tetragonal ScU3Cu8Si8 [No. 107], ε_biax = +1.5% in the (001) plane by PBEsol => lattice parameter a 5.674 Å, cell length c 18.84 Å, density ρ 8.168 g/cm3, mean nearest-neighbour distance 2.449 Å, shortest center-to-vertex distance in the Cu coordination polyhedron 2.252 Å, longest Cu bond length in the first coordination shell 2.379 Å
TaNb2Mo3 [P2/m], -1% biaxial strain in the (001) plane by r2SCAN => lattice parameter a 2.793 Å, b-axis lattice constant 4.442 Å, cell length c 8.029 Å, density ρ 10.91 g/cm3, mean nearest-neighbour distance 2.743 Å, shortest center-to-vertex distance in the Mo coordination polyhedron 2.741 Å
monoclinic Ni2GaS3 [No. 9] by r2SCAN => lattice parameter a 6.334 Å, b-axis lattice constant 10.88 Å, cell length c 6.264 Å, density ρ 4.629 g/cm3, mean nearest-neighbour distance 2.198 Å, lattice parameter β (conventional cell) 109.7 degrees
monoclinic Al7P6Sb [No. 8] by r2SCAN => lattice parameter a 13.05 Å, b-axis lattice constant 3.939 Å, cell length c 11.81 Å, density ρ 2.729 g/cm3, mean nearest-neighbour distance 2.386 Å, lattice parameter β (conventional cell) 95.69 degrees
orthorhombic Si2C3 [No. 74], ε_biax = +1.6% in the (010) plane by r2SCAN+D3(BJ) => lattice parameter a 2.535 Å, b-axis lattice constant 19.97 Å, cell length c 4.437 Å, density ρ 2.726 g/cm3, mean nearest-neighbour distance 1.674 Å, shortest center-to-vertex distance in the C coordination polyhedron 1.470 Å
Na5Co2S4Br [I4mm] by PBEsol => lattice parameter a 8.978 Å, cell length c 6.086 Å, density ρ 2.986 g/cm3, mean nearest-neighbour distance 2.540 Å; vs experiment: a = 9.146, c = 6.256 Å (single crystal, 293 K, single-crystal X-ray diffraction)
orthorhombic GeSn3TeSe3 [No. 38] by r2SCAN => lattice parameter a 4.198 Å, b-axis lattice constant 12.08 Å, cell length c 8.810 Å, density ρ 5.896 g/cm3, mean nearest-neighbour distance 2.823 Å
tetragonal Pt8Sn [No. 139] by r2SCAN => lattice parameter a 8.421 Å, cell length c 3.996 Å, density ρ 19.68 g/cm3, mean nearest-neighbour distance 2.804 Å, shortest center-to-vertex distance in the Sn coordination polyhedron 2.808 Å, longest Sn bond length in the first coordination shell 2.814 Å
triclinic C10H10Br2N2 [No. 2], under an applied pressure of 3 GPa by rVV10 => lattice parameter a 6.521 Å, b-axis lattice constant 6.690 Å, cell length c 6.733 Å, density ρ 2.208 g/cm3, mean nearest-neighbour distance 1.195 Å, shortest center-to-vertex distance in the C coordination polyhedron 1.083 Å; vs experiment: C10H10Br2N2 (P-1): a = 4.897, b = 7.654, c = 7.971 Å (single crystal, 293 K, single-crystal X-ray diffraction, on the paper's own axes)
monoclinic BaHfAsPO8 [No. 8], ε_biax = +0.8% in the (100) plane by HSE06 => lattice parameter a 8.594 Å, b-axis lattice constant 5.473 Å, cell length c 7.996 Å, density ρ 4.859 g/cm3, mean nearest-neighbour distance 1.733 Å, shortest center-to-vertex distance in the P coordination polyhedron 1.506 Å
TaNb2MoS8 [P-6m2], +3% uniaxial strain along [1-100] by r2SCAN+D3(BJ) => lattice parameter a 3.354 Å, cell length c 24.37 Å, density ρ 5.130 g/cm3, mean nearest-neighbour distance 2.452 Å, shortest center-to-vertex distance in the Mo coordination polyhedron 2.427 Å, longest Mo bond length in the first coordination shell 2.460 Å
tetragonal Ca3Ag2Ga [No. 123] by r2SCAN => lattice parameter a 3.616 Å, cell length c 11.37 Å, density ρ 4.534 g/cm3, mean nearest-neighbour distance 3.178 Å
tetragonal Mn2CoPd9 [No. 123] by PBEsol => lattice parameter a 3.830 Å, cell length c 11.54 Å, density ρ 11.04 g/cm3, mean nearest-neighbour distance 2.695 Å
trigonal HgZn3S4 [No. 156] by r2SCAN => lattice parameter a 3.882 Å, cell length c 12.89 Å, density ρ 5.182 g/cm3, mean nearest-neighbour distance 2.353 Å, shortest center-to-vertex distance in the S coordination polyhedron 2.314 Å, longest S bond length in the first coordination shell 2.522 Å
tetragonal Ga2S3 (digallium trisulfide) [No. 109], under uniaxial strain of +2% in the [001] direction by HSE06 => lattice parameter a 6.767 Å, cell length c 10.92 Å, density ρ 3.129 g/cm3, mean nearest-neighbour distance 2.250 Å, shortest center-to-vertex distance in the S coordination polyhedron 2.216 Å, longest S bond length in the first coordination shell 2.346 Å; vs experiment: unstrained Ga2S3 (α): density 3.65 g/cm³
CoCuAuNi2 [P4mm], -0.8% biaxial strain in the (001) plane by PBEsol => lattice parameter a 2.628 Å, cell length c 17.29 Å, density ρ 12.15 g/cm3, mean nearest-neighbour distance 2.479 Å, shortest center-to-vertex distance in the Au coordination polyhedron 2.628 Å, longest Au bond length in the first coordination shell 2.717 Å
monoclinic PbGe3Si14C2 [No. 6] by r2SCAN => lattice parameter a 6.566 Å, b-axis lattice constant 3.797 Å, cell length c 15.71 Å, density ρ 3.605 g/cm3, mean nearest-neighbour distance 2.244 Å, lattice parameter β (conventional cell) 97.93 degrees
rhombohedral Mg2LaTaO6 [No. 148] by HSE06 => lattice parameter a 5.566 Å, cell length c 14.31 Å, density ρ 6.027 g/cm3, mean nearest-neighbour distance 2.042 Å, shortest center-to-vertex distance in the Ta coordination polyhedron 1.995 Å, longest Ta bond length in the first coordination shell 1.995 Å
orthorhombic CdPb2ZnO4 [No. 44] by r2SCAN => lattice parameter a 5.765 Å, b-axis lattice constant 5.802 Å, cell length c 9.101 Å, density ρ 7.159 g/cm3, mean nearest-neighbour distance 2.125 Å, shortest center-to-vertex distance in the Pb coordination polyhedron 2.316 Å
rhombohedral MnAgCu2 [No. 166], under an applied pressure of 15 GPa by r2SCAN => lattice parameter a 4.144 Å, cell length c 10.18 Å, density ρ 9.538 g/cm3, mean nearest-neighbour distance 2.537 Å, shortest center-to-vertex distance in the Mn coordination polyhedron 2.536 Å, longest Mn bond length in the first coordination shell 2.551 Å
trigonal Sc2GaF9 [No. 164], under uniaxial strain of -3.6% in the [0001] direction by HSE06 => lattice parameter a 5.670 Å, cell length c 6.611 Å, density ρ 2.982 g/cm3, mean nearest-neighbour distance 1.940 Å, shortest center-to-vertex distance in the Sc coordination polyhedron 2.006 Å, longest Sc bond length in the first coordination shell 2.022 Å
rhombohedral KReBr6 [No. 148], ε_biax = -3% in the (0001) plane by r2SCAN => lattice parameter a 6.776 Å, cell length c 19.47 Å, density ρ 4.535 g/cm3, mean nearest-neighbour distance 2.581 Å, shortest center-to-vertex distance in the Br coordination polyhedron 2.479 Å, longest Br bond length in the first coordination shell 2.479 Å
Sn4S2OSe3Te2 [Pm], +1.6% biaxial strain in the (001) plane by r2SCAN+rVV10 => lattice parameter a 6.573 Å, b-axis lattice constant 3.839 Å, cell length c 12.34 Å, density ρ 5.584 g/cm3, mean nearest-neighbour distance 2.583 Å, shortest center-to-vertex distance in the S coordination polyhedron 2.605 Å
orthorhombic CsAlTe2 [No. 71], under an applied pressure of 6 GPa by HSE06 => lattice parameter a 6.153 Å, b-axis lattice constant 7.506 Å, cell length c 11.19 Å, density ρ 5.335 g/cm3, mean nearest-neighbour distance 2.794 Å, shortest center-to-vertex distance in the Cs coordination polyhedron 3.497 Å